Simulation summary

CdHgZnS3 (space group #156); Stillinger-Weber (force field); cell volume per atom: 23.1 Å^3/atom
Pt4Ni4GeSi7 (space group #6); AM05; DOS near E_F (about ±0.4 eV): 0.322 states/eV per atom
MnFeCo6 (space group #225); PBE; cell volume per atom: 11.1 Å^3/atom
CrSi2 (space group P6422), -1.2% uniaxial strain along [0001]; PBEsol; m_e*: 0.81 m0 [lab value: unstrained CrSi2 (C40, P6222): electron mass 12 m_e (density-of-states)]
HfTi3O8 (space group #71), +1.5% biaxial strain in the (001) plane; HSE06; theoretical smallest direct gap: 3.642 eV
Zr2Mo2Si3Ge (space group #6); PBE; formation energy from the elements: -0.31 eV atom⁻¹
PdAuAg6 (space group P4/mmm), -2.4% biaxial strain in the (001) plane, other dimensions held; vdW-DF-cx; DOS near E_F (about ±0.2 eV): 0.208 states/eV per atom
Si2GeSn (space group #160), +3% shear strain between [11-20] and [0001]; PW91; DOS near E_F (about ±0.2 eV): 0.051 states/eV per atom; energy relative to the unstrained structure: 2.700 meV per atom; shear stress τ: 1.136 GPa
Au3Ag2Sn (space group C2/m), +1.2% biaxial strain in the (001) plane; PBEsol; cell volume per atom: 18.1 Å^3/atom
Ge5Si3 (space group P3m1), +3% biaxial strain in the (0001) plane, other dimensions held; PET-OMat-S (machine-learned potential); energy relative to the unstrained structure: 20.78 meV per atom; mean in-plane normal stress in the tension-positive convention: 4.593 GPa
SnHfO4 (space group #113); PBE; cell volume per atom: 12.7 Å^3/atom
Sc4N3F3 (space group C2), -2% uniaxial strain along [100]; PBEsol; directionally averaged hole effective mass (harmonic mean): 3.067 m0; energy relative to the unstrained structure: 1.382 meV per atom; uniaxial stress (+ tensile, − compressive): -1.662 GPa
InGaAl2O6 (space group #8), +4.5% biaxial strain in the (100) plane; PBEsol; longest Al bond length in the first coordination shell: 1.836 angstrom; out-of-plane strain normal to (100): -5.361 %
magnesium tin nitride (MgSnN2) (space group #160), on the lattice of MgGeN2; PBE (remark: without LO-TO splitting); maximum zone-center phonon frequency (no LO-TO splitting): 745 1/cm
PtNi4 (space group #166), +2% biaxial strain in the (0001) plane, other dimensions held; PBE; DOS near E_F (about ±0.2 eV): 1.720 states/eV per atom; spin polarisation in the vicinity of the Fermi level: -78.44 %; largest atomic spin magnetic moment: 0.746 μB; mean in-plane normal stress in the tension-positive convention: 8.767 GPa
nickel(II) chloride (NiCl2) (space group #166), on the lattice of NiBr2; LDA (remark: without LO-TO splitting); maximum zone-center phonon frequency (no LO-TO splitting): 255 1/cm
YSc2Al2P5 (space group #160); r2SCAN; theoretical energy band gap: 0.00 eV
MoAl3 (space group I4/mmm), +0.8% uniaxial strain along [110]; PBEsol; cell volume per atom: 14.9 Å^3/atom [lab value: unstrained MoAl3 (Cm): volume 15.11 Å³/atom (diffraction)]
hexagonal cadmium sulphide, +1.2% biaxial strain in the (0001) plane; PBEsol (remark: without LO-TO splitting); maximum zone-center phonon frequency (no LO-TO splitting): 291 1/cm [lab value: CdS (F-43m): highest zone-centre phonon 246 cm⁻¹ (film, 4.1 nm, 100 K, in situ resonant Raman)]
ZrNbCN (space group #123), +1% biaxial strain in the (001) plane, other dimensions held; PET-OMat-S (machine-learned potential); energy relative to the unstrained structure: 4.510 meV per atom; mean in-plane normal stress in the tension-positive convention: 5.981 GPa
CuGeO2 (space group #129); PW91; DOS near E_F (about ±0.2 eV): 0.300 states/eV per atom
VMn (space group Pm-3m); WC; Fermi velocity averaged over the Fermi surface: 5.618 10⁵ m/s
Mg4Zn3O7 (space group #166), +1.5% uniaxial strain along [0001]; LDA; theoretical energy band gap: 2.55 eV
Bi5SbSe4Te5 (space group Cm), -2.4% biaxial strain in the (001) plane; HSE06@PBE; theoretical smallest direct gap: 0.502 eV
Ga3NAs2 (space group #156), +1% uniaxial strain along [0001]; r2SCAN; DOS near E_F (about ±0.2 eV): 0.094 states/eV per atom
C40 TaSi2 (space group P6222); PET-OMAD-S (machine-learned potential); Debye characteristic temperature from elastic data: 504.9 K [lab value: Debye temperature 552 K (from elastic constants, resonant ultrasound)]
sinoite (disilicon dinitride oxide); HSE06@PBE; theoretical energy band gap: 6.47 eV
Nb5CN4 (space group #166), at 10 GPa; r2SCAN; DOS near E_F (about ±0.2 eV): 0.392 states/eV per atom
Ga2SeS (space group #187), -0.8% uniaxial strain along [1-100]; PBE+D3(BJ); length of lattice vector a: 3.675 angstrom; cell length c: 15.68 angstrom; density ρ: 4.516 g/cm3; ⟨d_NN⟩: 2.412 angstrom; min. Se–1NN distance: 2.453 angstrom; longest Se bond length in the first coordination shell: 2.457 angstrom
In3GaN4 (space group #215), +2.4% biaxial strain in the (110) plane; PBEsol; energy relative to the unstrained structure: 13.50 meV per atom; mean in-plane normal stress in the tension-positive convention: 6.341 GPa
MoReS4, sheet, -0.8% biaxial strain in its plane; CHGNet 0.3.0 (machine-learned potential); energy relative to the unstrained structure: 1.474 meV per atom; average in-plane stress (tensile positive): -0.982 N/m
Ca3CoNiO6 (space group #167); PBE+U; length of lattice vector a: 9.117 angstrom; cell length c: 10.56 angstrom